Computed values

compound; symmetry; system; functional; remark; result; experiment
HfSiC2; P3m1; neutral C vacancy (site 3 of 6), 36-atom cell, from the pure elements; revPBE; doubtful: it includes the strain energy of another functional's geometry; formation energy 1.53 eV; -
Hf2MoWO10; Pm, #6; -; PBE+U; doubtful; hole mass (harmonic mean over directions) 2.654 m_e; -
ordered Si0.5Ge0.5; Pmma, #51; neutral Si vacancy, under +3% of biaxial strain in the (010) plane ({110} on the underlying cubic axes), 32-atom cell, Si-rich; PBEsol; -; formation energy 3.20 eV; -
CuPt-ordered InP0.5As0.5; -; (11-20) facet, 6.3 Å film; revPBE; -; computed band gap 0.55 eV; -
ordered Sn0.1Ge0.7Si0.2; Cm, #8; Ge-site As (site 4 of 7), 1 in 21; r2SCAN; -; substitution energy 0.67 eV; -
Ga2NAs; P3m1, #156; (11-20) facet, 3.6 Å film; r2SCAN; -; ionization energy 5.53 eV; -
open-framework elemental silicon (Si24); -; As on a lattice site (site 1 of 3), 1 in 36; PBE; -; "lattice constant a 3.901 Å; lattice constant b 10.70 Å; lattice constant c 12.68 Å; mean distance from the doped site to its 4 nearest neighbours 2.451 Å; change in volume per atom 0.299 %"; -
Ca3Hg2; P4/mbm, #127; (100) facet, 12.6 Å film; PET-OMAD-S (machine-learned potential); -; surface energy 0.65 J/m²; -
Mg2GeSiO6; R3; neutral Ge interstitial, 40-atom cell, from the pure elements; RPBE; doubtful: it includes the strain energy of another functional's geometry; formation energy 8.45 eV; -
δ-SnAu; P63/mmc; -; PET-MAD-S 1.6 (machine-learned potential); -; volume 23.0 Å³ per atom; volume = 22.35 Å³/atom (diffraction)
γ-P3N5; Imm2; (100) surface, 6.5 Å film; LAK; doubtful: it includes the strain energy of another functional's geometry; surface energy 3.80 J/m²; -
PtNiSi2; Pmn2_1, #31; (100) facet, 7.0 Å film; SevenNet-0 (machine-learned potential); -; surface energy 1.04 J/m²; -
TiPd2Te4Se2; P3m1; sheet, 2 layers; PBE; -; computed band gap 0.00 eV; -
In5Ga3Al2Sb10; Pm, #6; -; PET-OMAD-S (machine-learned potential); -; bulk modulus 44 GPa; -
C40 tantalum disilicide; P6_422, #181; (0001) facet, 4.4 Å film; PET-OMat-S (machine-learned potential); -; surface energy 1.96 J/m²; -
Fe2CoAl; P4/mmm, #123; (110) facet, 7.7 Å film; EAM (force field); -; surface energy 1.56 J/m²; -
MgZn3Sn2O8; R-3m, #166; -; HSE06@PBE; -; computed band gap 2.39 eV; -
WMoS2Se2; Cm; -; optB88-vdW; -; hole mass (harmonic mean over directions) 0.861 m_e; -
Si2CO6; C2, #5; C-site B, 16.7% B; PBEsol+D3(BJ); -; "net spin moment of the cell 0.996 μB; largest spin moment on one atom 0.207 μB"; -
TiSn2S6; C2/m, #12; freestanding sheet, 1 layer; LDA; -; electron affinity 6.09 eV; -
ordered SnS1.25Se0.75; -; freestanding sheet; PBE; doubtful; ionization energy 6.17 eV; -
TaRuO4; Pmmm, #47; -; LDA; -; density of states within about 0.4 eV of the Fermi level 0.587 states/eV per atom; -
L12 Ni3Pd; Pm-3m; -; MACE-MPA-0 (machine-learned potential); without LO-TO splitting; highest zone-center phonon 241 cm⁻¹; -
Sr2MnSnO6; P-3m1, #164; -; SevenNet-l3i5 (machine-learned potential); -; volume 14.7 Å³ per atom; -